Computed values

formula, space group, system, theory, remark, result, experimental value
copper scandium selenide (CuScSe₂), P3m1, -, r2SCAN, -, total (electronic + ionic) dielectric constant 20.2, -
cesium titanium bromide, Fm3̄m, -, r2SCAN, -, heat of formation -1.76 eV/atom, "formation enthalpy -1553 kJ/mol, or -1.788 eV/atom"
BaCaTi2O6, R3, -, evGW0, -, computed VBM–CBM gap 4.90 eV, -
lautite (CuAsS), -, -, HSE06, -, atomic volume 19.7 Å³/atom, "volume 19.35 Å³/atom (298 K, diffraction)"
YP₂O₆F, I4̄2d, -, r2SCAN, -, total (electronic + ionic) dielectric constant 5.8, -
Na(NH₃)I, P2₁/m, -, r2SCAN+rVV10, -, minimum optical vibrational frequency 43 cm^-1; ω_max(Γ) with LO–TO splitting 3524 cm^-1; frequency of Na vibrating in phase with its periodic images 160 cm^-1, -
cesium lutetium cadmium telluride (CsLuCdTe₃), Cmcm, -, r2SCAN+rVV10, without LO-TO splitting, highest-frequency Γ mode without LO–TO splitting 172 cm^-1, -
SrPO3F, P21/c, gap: G0W0, "the Bethe-Salpeter equation (on r2SCAN's bands, from G0W0's gap)", -, computed excitation energy of the lowest bright exciton (using the G0W0 quasiparticle gap) 8.36 eV, -
sodium lutetium molybdenum oxide (Na₅LuMo₄O₁₆), I4₁/a, -, r2SCAN, -, total (electronic + ionic) dielectric constant 7.8, -
intermetallic YIr₄Cd, F4̄3m, -, r2SCAN, -, atomic volume 17.3 Å³/atom, -
copper beryllium silicide (CuBeSi), F4̄3m, -, r2SCAN, -, heat of formation 0.06 eV/atom, -
SiBr₂Cl₄, P1, no spin, r2SCAN+rVV10, -, heat of formation -1.04 eV/atom, -